| formula | space group | system | functional | remark | result | measured |
|---|---|---|---|---|---|---|
| Hf2Ti3N5 | I4/mmm | +2.25% uniaxial strain along [100], other dimensions held | DFT-r2SCAN | - | DOS within ~0.2 eV of EF 0.374 states/eV per atom | - |
| In3Ag3Mg2 | P-6m2 | under biaxial strain of -2.4% in the (0001) plane | DFT (LDA) | - | DOS within ~0.2 eV of EF 0.267 states/eV per atom; E_strain 6.516 meV atom⁻¹; mean biaxial stress (tension positive) -2.481 GPa | - |
| Sn3SiGe2 | Imm2 | - | DFT (LDA) | doubtful | DOS within ~0.2 eV of EF 0.056 states/eV per atom | - |
| rock salt ZrC | - | - | DFT (LDA) | - | DOS within ~0.2 eV of EF 0.151 states/eV per atom; average band velocity magnitude at EF 5.630 10⁵ m/s | - |
| Ni2PdPtGe4 | Pm | shear strain of +1.5% between the [100] and [010] directions | DFT (LDA) | - | DOS within ~0.2 eV of EF 0.352 states/eV per atom; E_strain 1.014 meV atom⁻¹; shearing stress (τ) 1.529 GPa | - |
| Ti2ZrHf2N5 | Cm | under biaxial strain of -2.4% in the (010) plane | rev-vdW-DF2 | - | DOS within ~0.2 eV of EF 0.382 states/eV per atom | - |
| MoWP2As2 | Cm | +2% equibiaxial strain in (100), other strain components zero | DFT-PBEsol | - | DOS within ~0.2 eV of EF 0.201 states/eV per atom; E_strain 14.84 meV atom⁻¹; mean biaxial stress (tension positive) 7.439 GPa | - |
| Cu2TlSe2 | I4/mmm | +2.4% biaxial strain in the (100) plane | r2SCAN+rVV10 | - | DOS within ~0.2 eV of EF 0.443 states/eV per atom | - |
| NbN | P63mc | - | DFT-PBE | - | DOS within ~0.2 eV of EF 0.300 states/eV per atom; average band velocity magnitude at EF 3.247 10⁵ m/s; G_VRH 50.45 GPa; Hill-averaged Young's modulus 140.9 GPa; total energy with respect to the WC structure type 380.7 meV atom⁻¹; Poisson's ratio (Hill) 0.396 | NbN (hexagonal epsilon-NbN, P63/mmc): shear modulus = 200.5 GPa (ceramic, 300 K, ultrasonic interferometry), Poisson's ratio = 0.272 (ceramic, 300 K, ultrasonic interferometry); NbN (ε, hexagonal, P63/mmc): Young's modulus = 480 GPa |
| MoHfS4 | Pm | under biaxial strain of +2% in the (001) plane | DFT-PBE | - | DOS within ~0.2 eV of EF 0.562 states/eV per atom | - |
| Al4Ni2CoIr | Pmmm | - | rVV10 | - | DOS within ~0.2 eV of EF 0.449 states/eV per atom | - |
| MnLiS2 | R-3m | under biaxial strain of -2.25% in the (10-10) plane | WC | not the ground state | DOS within ~0.2 eV of EF 0.462 states/eV per atom; average band velocity magnitude at EF 3.173 10⁵ m/s; spin polarization around the Fermi energy 69.12 %; largest single-site spin moment (m_max) 3.645 Bohr magnetons | - |
| OsNbLi2O6 | R3 | - | DFT (LDA) | - | DOS within ~0.2 eV of EF 0.596 states/eV per atom | - |
| rock salt ZrN | - | under 2.5 GPa pressure | DFT-PBEsol | - | DOS within ~0.2 eV of EF 0.325 states/eV per atom; average band velocity magnitude at EF 10.38 10⁵ m/s; Drude ħω_p (rms average over x, y and z) 8.981 eV; (ρλ)_avg over directions 6.544 10⁻¹⁶ Ω m² | ZrN (Fm-3m): plasma energy = 7.66 eV (film, 295 K, Drude-Lorentz fit to published optical spectra) |
| B2 AlCo | - | under biaxial strain of +0.5% in the (001) plane | DFT (LDA) | - | DOS within ~0.2 eV of EF 0.407 states/eV per atom; average band velocity magnitude at EF 3.351 10⁵ m/s; E_strain 0.570 meV atom⁻¹; mean biaxial stress (tension positive) 1.827 GPa | - |
| Ag6InBi | Pmm2 | - | DFT-PBE | - | DOS within ~0.2 eV of EF 0.314 states/eV per atom | - |
| GeScInTe4 | I-4m2 | - | rev-vdW-DF2 | - | DOS within ~0.2 eV of EF 0.375 states/eV per atom | - |
| alpha-NiS | - | under uniaxial strain of +2% in the [1-100] direction | DFT-PBE | - | DOS within ~0.2 eV of EF 0.617 states/eV per atom | - |
| Ca2TiNbO6 | P4/mmm | - | LAK | - | DOS within ~0.2 eV of EF 0.212 states/eV per atom | - |
| VTa2C3 | Immm | under biaxial strain of +1.2% in the (100) plane | DFT-PBE | - | DOS within ~0.2 eV of EF 0.434 states/eV per atom | - |
| RuMoN2 | P3m1 | - | DFT-PBE | - | DOS within ~0.2 eV of EF 0.604 states/eV per atom | - |
| Fe | Fm-3m | - | DFT-PBE | doubtful | DOS within ~0.2 eV of EF 1.736 states/eV per atom; average band velocity magnitude at EF 3.573 10⁵ m/s; G_VRH 171.5 GPa; Hill-averaged Young's modulus 429.0 GPa; C11 423.9 GPa; C12 218.3 GPa | Fe (Im-3m): shear modulus = 81.6 GPa (293 K, soft); Fe (bcc, Im-3m): Young's modulus = 211 GPa |
| MgCu2SiO4 | P-3m1 | under 3 GPa pressure | r2SCAN+D4 | doubtful | DOS within ~0.2 eV of EF 0.301 states/eV per atom | - |
| VAsCl | - | sheet, on the lattice of VAsBr | DFT-r2SCAN | - | DOS within ~0.2 eV of EF 1.050 states/eV per atom; spin polarization around the Fermi energy 99.37 %; largest single-site spin moment (m_max) 1.093 Bohr magnetons | - |
| Zr2HfCN2 | P3m1 | under biaxial strain of -3% in the (11-20) plane | LAK | - | DOS within ~0.2 eV of EF 0.257 states/eV per atom | - |
| SnAl5 | C2/m | - | optB88-vdW | doubtful | DOS within ~0.2 eV of EF 0.395 states/eV per atom | - |
| AlCuAgPt | Pmmm | under uniaxial strain of +1.6% in the [010] direction | optB88-vdW | - | DOS within ~0.2 eV of EF 0.364 states/eV per atom; average band velocity magnitude at EF 7.396 10⁵ m/s; E_strain 0.698 meV atom⁻¹; uniaxial tensile stress (negative in compression) 0.907 GPa | - |
| SnCdP2 | R3m | under uniaxial strain of -1.5% in the [0001] direction | DFT-PBEsol | - | DOS within ~0.2 eV of EF 0.133 states/eV per atom; E_strain 1.627 meV atom⁻¹; uniaxial tensile stress (negative in compression) -1.332 GPa | - |
| MnP-type NiSi | - | under uniaxial strain of -1.2% in the [001] direction | DFT-PBEsol | - | DOS within ~0.2 eV of EF 0.268 states/eV per atom | - |
| PdNi3Si2 | P-3m1 | at 1.5 GPa | DFT-PBEsol | - | DOS within ~0.2 eV of EF 0.552 states/eV per atom | - |
| TiTa2C3 | Immm | - | WC | - | DOS within ~0.2 eV of EF 0.310 states/eV per atom | - |
| SnGeSi3 | R3m | - | DFT-PBEsol | - | DOS within ~0.2 eV of EF 0.077 states/eV per atom | - |